Simulation summary

As measured, InSe (layered, R3m) has an electron affinity of 4.45 eV (few layers).
Q: What does LDA give for a two-dimensional structure of rhombohedral InSe in R3m (2 monolayers)?
A: The electron affinity is 4.95 eV.

Task: estimate the LDA result for a (010)-oriented surface of orthorhombic GeSc<sub>2</sub>SeTe<sub>3</sub> in Imm2 (thickness t = 8.7 Å).
Answer: electron affinity 4.44 eV

In the lab, SnO (P4/nmm) shows an electron affinity of 3.8 eV (printed film about 4 nm thick, UPS).
Task: estimate the rVV10 result for a two-dimensional structure of orthorhombic SnO in Pmn2<sub>1</sub> (2 monolayers).
Answer: electron affinity 3.23 eV

Q: What does PBE give for a two-dimensional structure of In<sub>2</sub>GaSe<sub>3</sub> (remark: doubtful)?
A: The electron affinity is 4.43 eV.

Task: estimate the PBE result for a (100)-oriented surface of tetragonal ordered SrHf<sub>0.5</sub>Ti<sub>0.5</sub>O<sub>3</sub> in I4/m (thickness t = 8.5 Å).
Answer: electron affinity 3.08 eV

Measurements on the (10-10) surface of GaN (P63mc) find an electron affinity of 4.06 eV ((10-10) face, scanning tunnelling spectroscopy in vacuum).
Task: estimate the PBE result for a (10-10)-oriented surface of GaN (thickness t = 8.3 Å).
Answer: electron affinity 3.96 eV

Task: estimate the LDA result for a (111)-oriented surface of antifluorite Li<sub>2</sub>Se in Fm-3m (thickness t = 10.3 Å).
Answer: electron affinity 1.58 eV

Experimentally, BN (cubic, F-43m) has an electron affinity of -0.3 eV.
Task: estimate the MS2 result for a (10-10)-oriented surface of wurtzite BN (thickness t = 11.0 Å).
Answer: electron affinity 2.28 eV